As [Cmce], at 2 GPa; LDA; cell volume per atom 20.5 Å³ per atom; vs experiment: As (Cmce) at ambient pressure: volume 22.13 Å³/atom (diffraction)
zinc-blende cadmium sulfide, 8 GPa; PBEsol; cell volume per atom 22.4 Å³ per atom; vs experiment: CdS (F-43m) at ambient pressure: volume 24.81 Å³/atom (diffraction)
perovskite-type Sc3InB, 3 GPa; r2SCAN; cell volume per atom 19.9 Å³ per atom; vs experiment: Sc3InB (Pm-3m) at ambient pressure: volume 18.96 Å³/atom (diffraction)
Ti3C2Si MAX phase; PBEsol; cell volume per atom 11.8 Å³ per atom; vs experiment: volume 11.89 Å³/atom (diffraction)
vanadium dioxide(R); PBEsol; cell volume per atom 9.6 Å³ per atom; vs experiment: volume 9.77 Å³/atom (diffraction)
MoSi2-type Hf2Cu [I4/mmm, tetragonal], (001) in-plane biaxial strain of -1.6%; PBEsol; cell volume per atom 17.8 Å³ per atom; vs experiment: unstrained Hf2Cu (I4/mmm): volume 18.64 Å³/atom (diffraction)
Sr2TiN2Br2 [I4/mmm, tetragonal], 20 GPa; SevenNet-l3i5+D3(BJ) (machine-learned potential); cell volume per atom 16.0 Å³ per atom
MgCdGa4O8 [F-43m]; MACE-MPA-0 (machine-learned potential); cell volume per atom 11.3 Å³ per atom
ordered Ba0.5Sr0.5RuO3 [Amm2, orthorhombic]; PBEsol; cell volume per atom 12.4 Å³ per atom
MgSiAs2O8 [Amm2, orthorhombic], uniaxially strained by +2% along [010]; PET-MAD-S 1.6 (machine-learned potential); cell volume per atom 11.3 Å³ per atom
Ag2In [Cm, monoclinic]; LDA; cell volume per atom 17.9 Å³ per atom
TlIn [Fd-3m, cubic]; PET-MAD-S 1.6 (machine-learned potential); cell volume per atom 28.3 Å³ per atom
ordered Ge0.5Sn2.5N4 [Pm, monoclinic]; PET-MAD-S 1.6 (machine-learned potential); cell volume per atom 15.9 Å³ per atom
ordered Ta0.5Nb0.5N [P-6, hexagonal]; MACE-MPA-0 (machine-learned potential); cell volume per atom 11.5 Å³ per atom
GaAlO3 [R3c]; PBEsol; cell volume per atom 9.1 Å³ per atom
α-quartz silica, uniaxially strained by +1.5% along [1-100]; non-SCC DFTB (tight binding); cell volume per atom 12.4 Å³ per atom; vs experiment: unstrained SiO2 (P3121): volume 12.56 Å³/atom (diffraction)
cesium selenide [P63/mmc, hexagonal], 1 GPa; PET-OMAD-S (machine-learned potential); cell volume per atom 37.0 Å³ per atom
MnAuAl4 [I422], -0.75% uniaxial strain along [001]; MACE-MPA-0 (machine-learned potential); cell volume per atom 16.1 Å³ per atom
InGaAlN3 [P3m1, trigonal], (0001) in-plane biaxial strain of +2.25%; PBEsol; cell volume per atom 12.8 Å³ per atom
Li2NbBiO6 [R3, rhombohedral], ordering with R3 symmetry, 23% of pairs unlike; PBEsol; cell volume per atom 11.8 Å³ per atom
RuCo2Ni2Si10 [I4mm, tetragonal], (001) in-plane biaxial strain of -1.5%; PBEsol; cell volume per atom 13.0 Å³ per atom
delafossite copper indium oxide, (11-20) in-plane biaxial strain of +2.25%; PBE; cell volume per atom 14.7 Å³ per atom; vs experiment: unstrained CuInO2 (R-3m): volume 13.60 Å³/atom (diffraction)
WMoCo6 [P-6m2], at 5 GPa; PET-OMat-S (machine-learned potential); cell volume per atom 11.3 Å³ per atom
tin [P63/mmc, hexagonal]; TPSS; cell volume per atom 36.1 Å³ per atom; vs experiment: Sn (I41/amd): volume 27.05 Å³/atom (diffraction)
CsCl-type CuZr, uniaxially strained by +0.5% along [110]; PBEsol; cell volume per atom 16.8 Å³ per atom
10H-zinc sulfide [P63mc, hexagonal], initial space group P63mc; LDA; cell volume per atom 18.7 Å³ per atom; vs experiment: volume 19.76 Å³/atom (10-layer polytype, diffraction)
ordered Hf2.5Zr2.5Pt3 [Amm2, orthorhombic]; PET-MAD-S 1.6 (machine-learned potential); cell volume per atom 19.6 Å³ per atom
Ba2OI2 [Ibam, orthorhombic]; PBE; cell volume per atom 37.4 Å³ per atom
Sn4CdS5 [I-4m2, tetragonal]; vdW-DF-C09 (remark: doubtful: it relaxed to a cell whose proportions differ from the given one's by over 8%); cell volume per atom 29.1 Å³ per atom
L12 Pd3Au [Pm-3m, cubic], (110) in-plane biaxial strain of -1%; PET-OMAD-S (machine-learned potential); cell volume per atom 15.0 Å³ per atom
Al3Nb3C4 [P3m1], at 5 GPa; PBEsol; cell volume per atom 12.1 Å³ per atom
AuCuCl2 [P3m1]; PET-OMat-S (machine-learned potential); cell volume per atom 22.0 Å³ per atom